DFT results

Task: estimate the r2SCAN result for AlCu3Ni2 (space group Cmmm, #65).
Answer: Drude plasma frequency 5.66 eV, square root of the mean-square Fermi velocity 6.71 ×10⁵ m/s, ρ·λ 10.9 ×10⁻¹⁶ Ω m², minimum unscreened plasma frequency 4.46 eV, Drude plasma energy (maximum over directions) 6.77 eV and resistivity scaling figure of merit ρλ for the best axis 7.87 ×10⁻¹⁶ Ω m²

Q: What does r2SCAN+rVV10 give for Ca2La4O2Sb3 (space group I4/mmm, #139)?
A: The Drude plasma frequency is 2.46 eV, the square root of the mean-square Fermi velocity is 4.98 ×10⁵ m/s, the ρ·λ is 44.6 ×10⁻¹⁶ Ω m², the minimum unscreened plasma frequency is 0.34 eV, the Drude plasma energy (maximum over directions) is 3.00 eV and the resistivity scaling figure of merit ρλ for the best axis is 29.9 ×10⁻¹⁶ Ω m².

Q: What does r2SCAN+U+rVV10 give for CuMn2O6 (space group P-31m)?
A: The Drude plasma frequency is 2.31 eV, the square root of the mean-square Fermi velocity is 3.25 ×10⁵ m/s, the ρ·λ is 31.2 ×10⁻¹⁶ Ω m², the minimum unscreened plasma frequency is 1.78 eV, the Drude plasma energy (maximum over directions) is 2.53 eV and the resistivity scaling figure of merit ρλ for the best axis is 26.7 ×10⁻¹⁶ Ω m².

Q: What does r2SCAN give for Au2CsORb6 (space group P1, #1)?
A: The Drude plasma frequency is 1.38 eV, the square root of the mean-square Fermi velocity is 2.85 ×10⁵ m/s, the ρ·λ is 75.7 ×10⁻¹⁶ Ω m², the minimum unscreened plasma frequency is 1.27 eV, the Drude plasma energy (maximum over directions) is 1.51 eV and the resistivity scaling figure of merit ρλ for the best axis is 64.5 ×10⁻¹⁶ Ω m².

Task: estimate the r2SCAN result for ScAl2Ge (space group I4/mmm).
Answer: Drude plasma frequency 5.64 eV, square root of the mean-square Fermi velocity 8.92 ×10⁵ m/s, ρ·λ 14.3 ×10⁻¹⁶ Ω m², minimum unscreened plasma frequency 5.43 eV, Drude plasma energy (maximum over directions) 5.74 eV and resistivity scaling figure of merit ρλ for the best axis 14.3 ×10⁻¹⁶ Ω m²

Task: estimate the r2SCAN result for Pt3Pu5 (space group P6_3/mcm, #193).
Answer: Drude plasma frequency 0.94 eV, square root of the mean-square Fermi velocity 1.07 ×10⁵ m/s, ρ·λ 68.7 ×10⁻¹⁶ Ω m², minimum unscreened plasma frequency 0.72 eV, Drude plasma energy (maximum over directions) 1.27 eV and resistivity scaling figure of merit ρλ for the best axis 39.4 ×10⁻¹⁶ Ω m²

Task: estimate the r2SCAN result for SrSc5Al3 (space group P63/mcm).
Answer: Drude plasma frequency 2.14 eV, square root of the mean-square Fermi velocity 2.21 ×10⁵ m/s, ρ·λ 26.6 ×10⁻¹⁶ Ω m², minimum unscreened plasma frequency 1.79 eV, Drude plasma energy (maximum over directions) 2.71 eV and resistivity scaling figure of merit ρλ for the best axis 15.6 ×10⁻¹⁶ Ω m²

Task: estimate the r2SCAN result for Ir6TiZn5 (space group Immm, #71).
Answer: Drude plasma frequency 4.99 eV, square root of the mean-square Fermi velocity 6.16 ×10⁵ m/s, ρ·λ 13.1 ×10⁻¹⁶ Ω m², minimum unscreened plasma frequency 4.21 eV, Drude plasma energy (maximum over directions) 5.47 eV and resistivity scaling figure of merit ρλ for the best axis 11.6 ×10⁻¹⁶ Ω m²

Q: What does r2SCAN give for CuScY (space group Pnma, #62)?
A: The Drude plasma frequency is 1.91 eV, the square root of the mean-square Fermi velocity is 2.24 ×10⁵ m/s, the ρ·λ is 33.1 ×10⁻¹⁶ Ω m², the minimum unscreened plasma frequency is 1.45 eV, the Drude plasma energy (maximum over directions) is 2.55 eV and the resistivity scaling figure of merit ρλ for the best axis is 19.3 ×10⁻¹⁶ Ω m².

Q: What does r2SCAN give for ordered Ag2Ga2.5Al0.5 (space group P2/m, #10)?
A: The Drude plasma frequency is 7.48 eV, the square root of the mean-square Fermi velocity is 11.0 ×10⁵ m/s, the ρ·λ is 10.3 ×10⁻¹⁶ Ω m², the minimum unscreened plasma frequency is 5.57 eV, the Drude plasma energy (maximum over directions) is 8.64 eV and the resistivity scaling figure of merit ρλ for the best axis is 7.74 ×10⁻¹⁶ Ω m².

Task: estimate the r2SCAN result for La6O12Pa (space group R-3, #148).
Answer: Drude plasma frequency 0.67 eV, square root of the mean-square Fermi velocity 0.69 ×10⁵ m/s, ρ·λ 80.6 ×10⁻¹⁶ Ω m², minimum unscreened plasma frequency 0.37 eV, Drude plasma energy (maximum over directions) 0.78 eV and resistivity scaling figure of merit ρλ for the best axis 60.6 ×10⁻¹⁶ Ω m²

Task: estimate the r2SCAN result for GeLaNNi2 (space group Cmcm, #63).
Answer: Drude plasma frequency 2.74 eV, square root of the mean-square Fermi velocity 2.96 ×10⁵ m/s, ρ·λ 20.6 ×10⁻¹⁶ Ω m², minimum unscreened plasma frequency 2.60 eV, Drude plasma energy (maximum over directions) 2.94 eV and resistivity scaling figure of merit ρλ for the best axis 17.9 ×10⁻¹⁶ Ω m²

Q: What does r2SCAN give for CGa6Ti10 (space group P-31m, #162)?
A: The Drude plasma frequency is 1.79 eV, the square root of the mean-square Fermi velocity is 1.62 ×10⁵ m/s, the ρ·λ is 28.5 ×10⁻¹⁶ Ω m², the minimum unscreened plasma frequency is 1.59 eV, the Drude plasma energy (maximum over directions) is 2.12 eV and the resistivity scaling figure of merit ρλ for the best axis is 19.6 ×10⁻¹⁶ Ω m².

Task: estimate the r2SCAN result for Pt5TaTi4 (space group P4/mmm, #123).
Answer: Drude plasma frequency 5.18 eV, square root of the mean-square Fermi velocity 5.31 ×10⁵ m/s, ρ·λ 10.3 ×10⁻¹⁶ Ω m², minimum unscreened plasma frequency 4.91 eV, Drude plasma energy (maximum over directions) 5.31 eV and resistivity scaling figure of merit ρλ for the best axis 9.61 ×10⁻¹⁶ Ω m²

Q: What does r2SCAN give for Ge2SbSc6Te3 (space group C2/m, #12)?
A: The Drude plasma frequency is 2.79 eV, the square root of the mean-square Fermi velocity is 5.48 ×10⁵ m/s, the ρ·λ is 35.2 ×10⁻¹⁶ Ω m², the minimum unscreened plasma frequency is 2.48 eV, the Drude plasma energy (maximum over directions) is 3.04 eV and the resistivity scaling figure of merit ρλ for the best axis is 30.5 ×10⁻¹⁶ Ω m².

Q: What does r2SCAN give for La4FeRu3As4O4 (space group P-42m)?
A: The Drude plasma frequency is 1.76 eV, the square root of the mean-square Fermi velocity is 3.67 ×10⁵ m/s, the ρ·λ is 59.1 ×10⁻¹⁶ Ω m², the minimum unscreened plasma frequency is 0.23 eV, the Drude plasma energy (maximum over directions) is 2.15 eV and the resistivity scaling figure of merit ρλ for the best axis is 39.6 ×10⁻¹⁶ Ω m².

Task: estimate the r2SCAN result for BaMg2NiIn (space group P4/mmm).
Answer: Drude plasma frequency 2.65 eV, square root of the mean-square Fermi velocity 4.52 ×10⁵ m/s, ρ·λ 35.1 ×10⁻¹⁶ Ω m², minimum unscreened plasma frequency 2.62 eV, Drude plasma energy (maximum over directions) 2.66 eV and resistivity scaling figure of merit ρλ for the best axis 33.0 ×10⁻¹⁶ Ω m²

Task: estimate the r2SCAN result for BFeNi2 (space group Pnma, #62).
Answer: Drude plasma frequency 2.98 eV, square root of the mean-square Fermi velocity 2.39 ×10⁵ m/s, ρ·λ 16.6 ×10⁻¹⁶ Ω m², minimum unscreened plasma frequency 2.50 eV, Drude plasma energy (maximum over directions) 3.29 eV and resistivity scaling figure of merit ρλ for the best axis 14.9 ×10⁻¹⁶ Ω m²

Task: estimate the r2SCAN result for Ge7Sr5 (space group P-62m, #189).
Answer: Drude plasma frequency 2.40 eV, square root of the mean-square Fermi velocity 4.42 ×10⁵ m/s, ρ·λ 39.4 ×10⁻¹⁶ Ω m², minimum unscreened plasma frequency 1.15 eV, Drude plasma energy (maximum over directions) 3.82 eV and resistivity scaling figure of merit ρλ for the best axis 16.3 ×10⁻¹⁶ Ω m²

Task: estimate the r2SCAN result for GaSr (space group Cmcm, #63).
Answer: Drude plasma frequency 2.97 eV, square root of the mean-square Fermi velocity 3.67 ×10⁵ m/s, ρ·λ 22.1 ×10⁻¹⁶ Ω m², minimum unscreened plasma frequency 2.27 eV, Drude plasma energy (maximum over directions) 3.62 eV and resistivity scaling figure of merit ρλ for the best axis 15.1 ×10⁻¹⁶ Ω m²

Task: estimate the r2SCAN result for Pt2Sb2Sr (space group P4/nmm, #129).
Answer: Drude plasma frequency 3.88 eV, square root of the mean-square Fermi velocity 5.27 ×10⁵ m/s, ρ·λ 20.2 ×10⁻¹⁶ Ω m², minimum unscreened plasma frequency 2.78 eV, Drude plasma energy (maximum over directions) 4.32 eV and resistivity scaling figure of merit ρλ for the best axis 16.1 ×10⁻¹⁶ Ω m²

Q: What does r2SCAN+rVV10 give for Ca10Bi4O3 (space group I4/mmm)?
A: The Drude plasma frequency is 2.12 eV, the square root of the mean-square Fermi velocity is 3.25 ×10⁵ m/s, the ρ·λ is 38.1 ×10⁻¹⁶ Ω m², the minimum unscreened plasma frequency is 0.69 eV, the Drude plasma energy (maximum over directions) is 2.55 eV and the resistivity scaling figure of merit ρλ for the best axis is 26.6 ×10⁻¹⁶ Ω m².

Q: What does r2SCAN give for Al2Sc3Zn4 (space group C2/m, #12)?
A: The Drude plasma frequency is 3.92 eV, the square root of the mean-square Fermi velocity is 4.39 ×10⁵ m/s, the ρ·λ is 15.0 ×10⁻¹⁶ Ω m², the minimum unscreened plasma frequency is 3.56 eV, the Drude plasma energy (maximum over directions) is 4.26 eV and the resistivity scaling figure of merit ρλ for the best axis is 13.0 ×10⁻¹⁶ Ω m².

Q: What does r2SCAN give for Rh6YZn5 (space group Immm, #71)?
A: The Drude plasma frequency is 4.56 eV, the square root of the mean-square Fermi velocity is 5.13 ×10⁵ m/s, the ρ·λ is 12.8 ×10⁻¹⁶ Ω m², the minimum unscreened plasma frequency is 4.07 eV, the Drude plasma energy (maximum over directions) is 4.80 eV and the resistivity scaling figure of merit ρλ for the best axis is 11.3 ×10⁻¹⁶ Ω m².

Measurements on Pt3U (P63/mmc) find a plasma energy of 2.6 eV (roughly, without the carriers' low-frequency mass enhancement, at 1.2 K, from the optical conductivity's sum rule, on a polycrystal).
Task: estimate the r2SCAN result for hexagonal Pt3U.
Answer: Drude plasma frequency 2.92 eV, square root of the mean-square Fermi velocity 2.27 ×10⁵ m/s, ρ·λ 16.5 ×10⁻¹⁶ Ω m², minimum unscreened plasma frequency 2.44 eV, Drude plasma energy (maximum over directions) 3.70 eV and resistivity scaling figure of merit ρλ for the best axis 11.9 ×10⁻¹⁶ Ω m²

Q: What does r2SCAN give for Al8Co2Rh (space group Immm, #71)?
A: The Drude plasma frequency is 3.78 eV, the square root of the mean-square Fermi velocity is 6.00 ×10⁵ m/s, the ρ·λ is 22.0 ×10⁻¹⁶ Ω m², the minimum unscreened plasma frequency is 3.26 eV, the Drude plasma energy (maximum over directions) is 4.21 eV and the resistivity scaling figure of merit ρλ for the best axis is 18.3 ×10⁻¹⁶ Ω m².

Task: estimate the r2SCAN result for CoZn (space group Pmma, #51).
Answer: Drude plasma frequency 3.63 eV, square root of the mean-square Fermi velocity 2.95 ×10⁵ m/s, ρ·λ 12.8 ×10⁻¹⁶ Ω m², minimum unscreened plasma frequency 3.30 eV, Drude plasma energy (maximum over directions) 4.08 eV and resistivity scaling figure of merit ρλ for the best axis 10.3 ×10⁻¹⁶ Ω m²

Task: estimate the r2SCAN result for Al3C3Nb2Y4 (space group C2/c, #15).
Answer: Drude plasma frequency 2.33 eV, square root of the mean-square Fermi velocity 3.28 ×10⁵ m/s, ρ·λ 31.1 ×10⁻¹⁶ Ω m², minimum unscreened plasma frequency 1.38 eV, Drude plasma energy (maximum over directions) 2.75 eV and resistivity scaling figure of merit ρλ for the best axis 22.8 ×10⁻¹⁶ Ω m²

Q: What does r2SCAN give for InMg5Sn6 (space group Immm, #71)?
A: The Drude plasma frequency is 7.29 eV, the square root of the mean-square Fermi velocity is 11.2 ×10⁵ m/s, the ρ·λ is 11.1 ×10⁻¹⁶ Ω m², the minimum unscreened plasma frequency is 5.86 eV, the Drude plasma energy (maximum over directions) is 8.69 eV and the resistivity scaling figure of merit ρλ for the best axis is 8.39 ×10⁻¹⁶ Ω m².

Task: estimate the r2SCAN result for YPd4Cu3 (space group P4/mmm).
Answer: Drude plasma frequency 4.22 eV, square root of the mean-square Fermi velocity 5.69 ×10⁵ m/s, ρ·λ 16.7 ×10⁻¹⁶ Ω m², minimum unscreened plasma frequency 4.13 eV, Drude plasma energy (maximum over directions) 4.40 eV and resistivity scaling figure of merit ρλ for the best axis 15.4 ×10⁻¹⁶ Ω m²

Q: What does r2SCAN give for EuO4Te (space group P2, #3)?
A: The Drude plasma frequency is 0.35 eV, the square root of the mean-square Fermi velocity is 0.28 ×10⁵ m/s, the ρ·λ is 135 ×10⁻¹⁶ Ω m², the minimum unscreened plasma frequency is 0.20 eV, the Drude plasma energy (maximum over directions) is 0.41 eV and the resistivity scaling figure of merit ρλ for the best axis is 96.4 ×10⁻¹⁶ Ω m².

Q: What does r2SCAN give for HfP4Sc3 (space group Cmmm, #65)?
A: The Drude plasma frequency is 4.37 eV, the square root of the mean-square Fermi velocity is 8.18 ×10⁵ m/s, the ρ·λ is 21.2 ×10⁻¹⁶ Ω m², the minimum unscreened plasma frequency is 4.33 eV, the Drude plasma energy (maximum over directions) is 4.44 eV and the resistivity scaling figure of merit ρλ for the best axis is 20.7 ×10⁻¹⁶ Ω m².